Computed values

formula	case	functional	calculated VBM–CBM gap [eV]	experiment
α-PbO2-type stannic oxide	under uniaxial strain of +1.2% in the [001] direction	rVV10	1.26	SnO2 (Pbcn): band gap 3.74 eV (film, optical transmission)